Calculated properties

Calculations on Pt3Zn3Sn2 in #25 (ε = -2.4% along [100], all other strain components zero) with PBEsol yield a density of electronic states g(E) within roughly 0.2 eV on either side of the Fermi level of 0.331 states/eV per atom, an energy relative to the unstrained structure of 6.813 meV per atom and a uniaxial stress (+ tensile, − compressive) of -5.317 GPa.

With PBEsol, we obtain for Ru2FeSn in #225 (+1.2% (001) biaxial strain) a density of electronic states g(E) within roughly 0.2 eV on either side of the Fermi level of 0.660 states/eV per atom, an avg. Fermi velocity v_F of 3.395 10⁵ m/s, a spin polarization around the Fermi energy of 55.07 %, a maximum site-projected spin moment of 3.078 Bohr magnetons, an energy relative to the unstrained structure of 3.701 meV per atom and an average in-plane stress (tensile positive) of 3.574 GPa. Experimentally, Ru2FeSn (Fm-3m) has an ordered moment of 3.16 μB (for Fe, at 15 K, by neutron diffraction, on a powder).

Calculations on SnSSe in #10 (ε = +3% along [001], all other strain components zero) with PBE+D3 yield an energy relative to the unstrained structure of 7.111 meV per atom and a uniaxial stress (+ tensile, − compressive) of 2.987 GPa.

Calculations on MgZnSe2 in R3m (+0.75% biaxial strain in the (0001) plane) with PET-MAD-S 1.6 (machine-learned potential) yield an energy relative to the unstrained structure of 0.917 meV per atom and an average in-plane stress (tensile positive) of 0.779 GPa.

Calculations on Na2Ca6BiSbO12 in #148 with SevenNet-l3i5 (machine-learned potential) yield a V/N of 14 Å³ per atom.

With PBEsol, we obtain for Ir2Ni2GeSi3 in #6 a V/N of 14 Å³ per atom.

Calculations on Au2AgSn in #187 (+2% (0001) biaxial strain) with PBE yield a density of electronic states g(E) within roughly 0.2 eV on either side of the Fermi level of 0.442 states/eV per atom.

With vdW-DF-C09, we obtain for AlBN2 in #187 a theoretical direct band gap of 3.037 eV.

Calculations on Sc5Ga2N7 in #12 with PBEsol yield a hole effective mass (harmonic mean over directions) of 0.417 m_e.

Calculations on Ba2BiTaO6 in #123 (at a pressure of 16 GPa) with PBE yield a density of electronic states g(E) within roughly 0.2 eV on either side of the Fermi level of 0.112 states/eV per atom.

Calculations on a sheet of MoZrS4 with PBEsol yield an average nearest-neighbor distance of 2.437 angstrom, a z_max − z_min of the atomic positions of 3.184 angstrom, a length of lattice vector a of 3.300 angstrom, a b of 5.840 angstrom and a mean Zr-site bond distance (CN = 6) of 2.540 angstrom.

With PBEsol, we obtain for wurtzite BeTe (ε = +1.5% along [11-20], all other strain components zero) (remark: without LO-TO splitting) a maximum zone-center phonon frequency (no LO-TO splitting) of 503 1/cm. When BeTe (F-43m) is measured, the highest zone-centre phonon is 461 cm⁻¹ (film, Raman scattering).

With PBE0, we obtain for AlYO3 in P3m1 a theoretical electronic band gap of 5.5 eV.

Calculations on Li5SbO5 in #12 with GLLB-SC yield a theoretical direct band gap of 6.005 eV.

With PBE+U, we obtain for GeSi3O8 in C2/m a theoretical electronic band gap of 3.4 eV.

With LDA, we obtain for VReS3Se in #156 (remark: doubtful) a V/N of 17 Å³ per atom.

With PBEsol, we obtain for Hf2Ni2Al in #127 a density of electronic states g(E) within roughly 0.2 eV on either side of the Fermi level of 0.663 states/eV per atom.

With SevenNet-l3i5 (machine-learned potential), we obtain for KMgH3 in Pm-3m (+1.5% biaxial strain in the (001) plane) a V/N of 13 Å³ per atom. When unstrained KMgH3 (Pm-3m) is measured, the volume is 13.04 Å³/atom (diffraction).

Calculations on ordered AlP0.4As0.6 in #44 with rSCAN (remark: doubtful) yield a m_e* of 0.32 m_e.

With r2SCAN, we obtain for Sc2YAlO6 in #187 a V/N of 12 Å³ per atom.

With PBE, we obtain for an isolated sheet of TaSnS4 (in the TaSnSe4 lattice) an average nearest-neighbor distance of 2.518 angstrom, a z_max − z_min of the atomic positions of 2.752 angstrom and a mean S-site bond distance (CN = 3) of 2.600 angstrom.

Calculations on an isolated sheet of SnO (uniaxial Δa/a_0 = +4% at fixed transverse dimensions, with a the shortest lattice vector) with PBE+D3(BJ) yield an energy relative to the unstrained structure of 6.028 meV per atom and a uniaxial membrane stress (negative in compression) of 1.368 N/m.

With PBE, we obtain for Ga2CS in #160 (ε = +2% along [0001], all other strain components zero) an average nearest-neighbor distance of 2.092 angstrom, a smallest first-neighbour distance of gallium of 1.979 angstrom and a longest Ga bond length in the first coordination shell of 2.055 angstrom.

Calculations on an isolated sheet of ordered NbSe1.5S0.5 (in-plane strain: +0.75%, biaxial) with r2SCAN yield a density of electronic states g(E) within roughly 0.2 eV on either side of the Fermi level of 0.731 states/eV per atom.

Calculations on PbTiO3 in Amm2 with PBEsol yield a V/N of 12 Å³ per atom. When PbTiO3 (P4mm) is measured, the volume is 12.62 Å³/atom (298 K, diffraction).

Calculations on ordered ZnS0.5Se0.5 in #115 with HSE06@PBE yield a theoretical electronic band gap of 2.8 eV.

Calculations on RuCoSi2 in P21 (-3% biaxial strain in the (001) plane, other dimensions held) with MACE-MPA-0 (machine-learned potential) yield an energy relative to the unstrained structure of 38.73 meV per atom and an average in-plane stress (tensile positive) of -19.00 GPa.

With LDA, we obtain for ordered Sn0.5Ge0.5S in #8 (-1.5% (001) biaxial strain) (remark: doubtful) a c lattice constant of 6.836 angstrom, a smallest first-neighbour distance of sulfur of 2.612 angstrom, a longest S bond length in the first coordination shell of 2.856 angstrom and a strain component in the direction normal to (001) of 1.512 %.

Calculations on alpha-NaMnO2 with PBEsol yield a density of 4.240 g/cm³, an average nearest-neighbor distance of 2.023 angstrom, a length of lattice vector a of 5.701 angstrom, a b of 2.842 angstrom, a c lattice constant of 5.795 angstrom and a β (conventional cell) of 113.5 °. In experiments on it, a = 5.672, b = 2.856, c = 5.807 Å (powder X-ray diffraction, on the paper's own axes). In experiments on NaMnO2 (β, Pmmn), the density is 4.2 g/cm³.

With r2SCAN, we obtain for a sheet of SnS2 a conduction band minimum below the vacuum level of 5.2 eV.

With LAK, we obtain for WVO4 in #65 (+1% (010) biaxial strain) a density of electronic states g(E) within roughly 0.2 eV on either side of the Fermi level of 0.289 states/eV per atom, a spin polarization around the Fermi energy of 73.34 % and a maximum site-projected spin moment of 1.832 Bohr magnetons.

With PBEsol, we obtain for Co5Pd3SiGe3 in #156 a density of electronic states g(E) within roughly 0.4 eV on either side of the Fermi level of 0.796 states/eV per atom, a spin polarization around the Fermi energy of -14.83 % and a maximum site-projected spin moment of 0.612 Bohr magnetons.